First-principles data

HfWCN [P3m1] / DFT-PBEsol / formation energy -0.70 eV per atom
blue gold (AuIn2), pressure: 8 GPa / DFT-r2SCAN / volume 21.6 Å³ per atom; vs measured: AuIn2 (Fm-3m) at ambient pressure: volume 22.91 Å³/atom (diffraction)